Calculated properties

crystal & symmetry & functional & remark & result & experimental value \\
\hline
SC16 gallium(III) arsenide & - & DFT (PBEsol) & doubtful: two programs disagree under PBEsol & Poisson's ratio νH in the Hill approximation 0.234 & GaAs (F-43m): Poisson's ratio 0.24 \\
cubic NaSrGeNbO₆ & F4̄3m, no. 216 & BEEF-vdW & - & Poisson's ratio νH in the Hill approximation 0.240; longitudinal wave velocity of the polycrystalline aggregate 7.757 km s⁻¹; transverse sound velocity vt of the polycrystalline aggregate 4.535 km s⁻¹; Debye temperature from elastic constants 655.6 K & - \\
cubic lithium hydride & Fm3̄m, no. 225 & r2SCAN meta-GGA & - & Poisson's ratio νH in the Hill approximation 0.069; longitudinal wave velocity of the polycrystalline aggregate 10.70 km s⁻¹; transverse sound velocity vt of the polycrystalline aggregate 7.282 km s⁻¹; Debye temperature from elastic constants 1173 K & Poisson's ratio 0.106 (isotropic average of measured elastic constants), longitudinal speed of sound 10.15 km/s (polycrystal, 298 K, 7Li isotope, Voigt average of single-crystal constants, ultrasound), transverse speed of sound 6.7 km/s (polycrystal, 298 K, 7Li isotope, shock waves), Debye temperature 1190 K (calorimetric, 7LiH, low-temperature value) \\
cubic CaSiO3 perovskite & Pm-3m & DFT (PBEsol) & - & Poisson's ratio νH in the Hill approximation 0.215; longitudinal wave velocity of the polycrystalline aggregate 10.29 km s⁻¹; transverse sound velocity vt of the polycrystalline aggregate 6.199 km s⁻¹; Debye temperature from elastic constants 977.3 K & CaSiO3 (wollastonite, P-1): longitudinal speed of sound 7.48 km/s, transverse speed of sound 4.26 km/s, Debye temperature 594 K (from elastic constants) \\
cubic Cs₂ThBr₆ & Fm3̄m, no. 225 & DFT (PBEsol) & - & Poisson's ratio νH in the Hill approximation 0.286; longitudinal wave velocity of the polycrystalline aggregate 1.905 km s⁻¹; transverse sound velocity vt of the polycrystalline aggregate 1.043 km s⁻¹; Debye temperature from elastic constants 102.7 K & - \\
cubic Ti₃IrN & Pm3̄m, no. 221 & DFT (PBEsol) & - & Poisson's ratio νH in the Hill approximation 0.317; longitudinal wave velocity of the polycrystalline aggregate 6.356 km s⁻¹; transverse sound velocity vt of the polycrystalline aggregate 3.292 km s⁻¹; Debye temperature from elastic constants 464.3 K & - \\
cubic PbIn₂O₄ & Fd3̄m, no. 227 & HSE06 hybrid DFT & - & Poisson's ratio νH in the Hill approximation 0.406; longitudinal wave velocity of the polycrystalline aggregate 4.627 km s⁻¹; transverse sound velocity vt of the polycrystalline aggregate 1.838 km s⁻¹; Debye temperature from elastic constants 250.0 K & - \\
cubic Rb₂SeCl₆ & Fm3̄m, no. 225 & vdW-DF-C09 & - & Poisson's ratio νH in the Hill approximation 0.262; longitudinal wave velocity of the polycrystalline aggregate 3.353 km s⁻¹; transverse sound velocity vt of the polycrystalline aggregate 1.904 km s⁻¹; Debye temperature from elastic constants 211.0 K & - \\